First-principles data

formula & space group & case & experiment & functional & remark & result \\
\hline
ScInSi$_{2}$O$_{7}$ & No. 5 & - & - & SevenNet-0 (machine-learned potential) & - & lowest Γ-point phonon frequency excluding acoustic modes (imaginary reported as negative) 119.3 cm-1 \\
rutile-type palladium difluoride & - & - & - & LDA & - & lowest Γ-point phonon frequency excluding acoustic modes (imaginary reported as negative) 48.59 cm-1 \\
rock-salt lead(II) selenide & - & -1.6% uniaxial strain along [110] & - & PET-MAD-S 1.6 (machine-learned potential) & - & lowest Γ-point phonon frequency excluding acoustic modes (imaginary reported as negative) 42.53 cm-1 \\
Co3Pd & P-6m2 & - & - & PET-OMat-S (machine-learned potential) & - & lowest Γ-point phonon frequency excluding acoustic modes (imaginary reported as negative) 90.50 cm-1 \\
Zn$_{2}$SSe & No. 115 & +1.5% biaxial strain in the (001) plane, other dimensions held & - & GGA-PBE & - & lowest Γ-point phonon frequency excluding acoustic modes (imaginary reported as negative) 83.96 cm-1 \\
Cd$_{2}$SeS & No. 115 & +1.5% biaxial strain in the (001) plane & - & SCAN & doubtful: the result may have an error that comes from the set-up or the analysis & lowest Γ-point phonon frequency excluding acoustic modes (imaginary reported as negative) 70.96 cm-1 \\
K2SiF6 & Fm-3m & -1% biaxial strain in the (111) plane & unstrained K2SiF6 (hieratite, Fm-3m): refractive index 1.4 & LDA & - & lowest Γ-point phonon frequency excluding acoustic modes (imaginary reported as negative) 81.03 cm-1; average high-frequency dielectric constant 2.033; direction-averaged n(0) 1.426; optical birefringence (extraordinary minus ordinary) 0.000 \\
bismuth oxyselenide & No. 139 & -0.8% uniaxial strain along [001] & - & PBEsol+D3(BJ) & - & lowest Γ-point phonon frequency excluding acoustic modes (imaginary reported as negative) 77.47 cm-1 \\
CuAu-type GaInAs$_{2}$ & - & - & - & PET-OMAD-S (machine-learned potential) & - & lowest Γ-point phonon frequency excluding acoustic modes (imaginary reported as negative) 53.70 cm-1 \\
Ti3WSi8 & Amm2 & - & - & PET-OMat-S (machine-learned potential) & - & lowest Γ-point phonon frequency excluding acoustic modes (imaginary reported as negative) 110.0 cm-1 \\
Tl$_{4}$C$_{3}$ & No. 166 & - & - & PET-OMat-S (machine-learned potential) & - & lowest Γ-point phonon frequency excluding acoustic modes (imaginary reported as negative) -49.81 cm-1 \\
FeMgF$_{4}$ & No. 65 & - & - & PET-OMat-S (machine-learned potential) & - & lowest Γ-point phonon frequency excluding acoustic modes (imaginary reported as negative) 63.07 cm-1 \\
ZnHgS$_{2}$ & No. 156 & +0.5% biaxial strain in the (10-10) plane & - & GGA-PBEsol & - & lowest Γ-point phonon frequency excluding acoustic modes (imaginary reported as negative) 38.67 cm-1 \\
Sn$_{2}$Ge$_{7}$C$_{3}$ & No. 156 & - & - & MACE-MPA-0 (machine-learned potential) & - & lowest Γ-point phonon frequency excluding acoustic modes (imaginary reported as negative) 23.59 cm-1 \\
Ti4InAlC2 & P-6m2 & - & - & PET-OMat-S (machine-learned potential) & - & lowest Γ-point phonon frequency excluding acoustic modes (imaginary reported as negative) 75.32 cm-1 \\
CdZnS2 & P-4m2 & on the lattice of CdZnSe2 & - & PBE+D4+SOC & - & lowest Γ-point phonon frequency excluding acoustic modes (imaginary reported as negative) 70.14 cm-1 \\
4H-carborundum & No. 186 & -2.4% biaxial strain in the (0001) plane & unstrained SiC (4-layer polytype, P63mc): electronic permittivity 6.56 (in the basal plane, long-wavelength limit of Cauchy fit to measured indices) & GGA-PBEsol & - & lowest Γ-point phonon frequency excluding acoustic modes (imaginary reported as negative) 187.3 cm-1; average high-frequency dielectric constant 7.140 \\
1T-TaSe2 & P-3m1 & -1.5% biaxial strain in the (0001) plane & - & PBE+D3(BJ) & - & lowest Γ-point phonon frequency excluding acoustic modes (imaginary reported as negative) 157.4 cm-1 \\
SnSrO$_{2}$ & No. 99 & - & - & LDA & doubtful: it relaxed to a cell whose proportions differ from the given one's by over 8% & lowest Γ-point phonon frequency excluding acoustic modes (imaginary reported as negative) 139.8 cm-1 \\
HgCd$_{4}$Se$_{5}$ & No. 44 & - & - & Stillinger-Weber (force field) & - & lowest Γ-point phonon frequency excluding acoustic modes (imaginary reported as negative) 52.39 cm-1 \\
AlBNP & No. 156 & - & - & PET-OMat-S (machine-learned potential) & - & lowest Γ-point phonon frequency excluding acoustic modes (imaginary reported as negative) 170.4 cm-1 \\
YSnSbS$_{4}$ & No. 119 & - & - & PET-MAD-S 1.6 (machine-learned potential) & - & lowest Γ-point phonon frequency excluding acoustic modes (imaginary reported as negative) -193.2 cm-1 \\
MoC$_{2}$ & No. 180 & - & - & r²SCAN & - & lowest Γ-point phonon frequency excluding acoustic modes (imaginary reported as negative) -487.1 cm-1 \\
wurtzite magnesia & No. 186 & - & - & GGA-PBEsol & - & lowest Γ-point phonon frequency excluding acoustic modes (imaginary reported as negative) 190.6 cm-1 \\